formula  symmetry  case  method  remark  result  experiment
Ir4CuAl5  P4/mmm  (110) surface, 8.4 Å film  HSE06  -  calculated band gap 0.00 eV  -
orthorhombic PdGe  -  (110) face, 6.1 Å film  HSE06  doubtful: it includes the strain energy of another functional's geometry  surface energy 1.26 J/m2  -
Cu2V  P6/mmm  (10-10) face, 17.9 Å film  optB86b-vdW  -  calculated band gap 0.00 eV  -
Cd3SbClI2  Pm  tellurium-on-iodine substitution (2-fold site), 1 in 8  PBEsol  doubtful  substitution energy 1.49 eV  -
KFrI2  R-3m  (10-10) face, 9.0 Å film  PBEsol  -  electron affinity 2.49 eV  -
Ti2Al3  I4/mmm  (100) surface, 4.2 Å film  PET-OMAD-S (machine-learned potential)  -  surface energy 1.73 J/m2  -
CoMn4Ti5  P4/mmm  (110) face, 4.2 Å film  r²SCAN+rVV10  doubtful  density of states within about 0.2 eV of the Fermi level 0.827 states/eV per atom; spin polarisation near the Fermi level -53.24 %; largest spin moment on one atom 3.331 μB  -
antiperovskite AlSm3C  -  -  PBEsol  -  lattice constant a 4.940 Å  -
VCsI3  P63/mmc  -  r²SCAN+D3(BJ)-ATM  not the ground state  volume 39.3 Å³/atom  volume = 38.72 Å³/atom (diffraction)
ordered Sn0.5Ge0.5Se  P3m1  -  PBEsol  -  calculated gap between filled and empty levels 0.061 eV  -
Cu5Pt2Ge  Pbam  (100) face, 10.5 Å film  HSE06  -  density of states within about 0.2 eV of the Fermi level 0.229 states/eV per atom  -
CoTe  P4/nmm  chlorine-on-tellurium substitution, 1 in 16  PET-OMat-S (machine-learned potential)  doubtful: it includes the strain energy of another functional's geometry  substitution energy 0.32 eV  -
FeSi  Pm-3m  antimony-on-iron substitution, 1 in 16  rSCAN  -  density of states within about 0.4 eV of the Fermi level 0.437 states/eV per atom; spin polarisation near the Fermi level 48.95 %; net spin moment of the cell 2.952 μB; largest spin moment on one atom 0.736 μB  -
ordered Ba2NCl0.5I0.5  C2/m  -  HSE06  -  volume 29.6 Å³/atom  -
Cu3K2CsSb2  R-3m  neutral potassium-on-cesium antisite, 32-atom cell, from the pure elements  HSE06  doubtful: it includes the strain energy of another functional's geometry  defect formation energy 0.15 eV  -
GaNb6Ti  Amm2  manganese-on-titanium substitution, 1 in 4  r2SCAN  -  density of states within about 0.4 eV of the Fermi level 0.976 states/eV per atom  -